Simulation summary

r2SCAN+rVV10 run on Rb2TlBi (space group P2_1/m) finished: mean atomic volume = 45 Å3/atom
r2SCAN run on TiRhGa (space group P6_3/mmc) finished: mean atomic volume = 15 Å3/atom
r2SCAN run on Sn8Bi (space group I4/mmm) finished: mean atomic volume = 28 Å3/atom
r2SCAN+U+rVV10 run on RbCdFeBr5 (space group C2/c) finished: mean atomic volume = 32 Å3/atom
r2SCAN run on Ta2Fe3Pt (space group P63/mmc) finished: mean atomic volume = 14 Å3/atom
r2SCAN run on Y10RuCd3 (space group P6_3/mmc) finished: mean atomic volume = 28 Å3/atom
r2SCAN+rVV10 run on Eu(SH)Br (space group P6_3mc) finished: mean atomic volume = 26 Å3/atom
r2SCAN run on BiRh2O5 (space group Pnma) finished: mean atomic volume = 11 Å3/atom
r2SCAN+rVV10 run on BaSrBi4 (space group Pm) finished: mean atomic volume = 36 Å3/atom
r2SCAN+U run on Ra2CrPuO6 (space group Fm-3m) finished: mean atomic volume = 15 Å3/atom
r2SCAN+rVV10 run on Rb8O2Cl3 (space group C2/m) finished: mean atomic volume = 39 Å3/atom
r2SCAN run on Sr2RuO4 (space group I4_1/acd) finished: mean atomic volume = 14 Å3/atom [experimental value: Sr2RuO4 (I4/mmm): volume = 13.64 Å³/atom (diffraction)]
r2SCAN run on AlRhO2 (space group P6_3/mmc) finished: mean atomic volume = 10 Å3/atom
r2SCAN run on TmZnAl (space group P6_3/mmc) finished: mean atomic volume = 20 Å3/atom
r2SCAN run on V4AlC2As (space group P-6m2) finished: mean atomic volume = 12 Å3/atom
r2SCAN run on TaVW14 (space group Cmmm) finished: mean atomic volume = 16 Å3/atom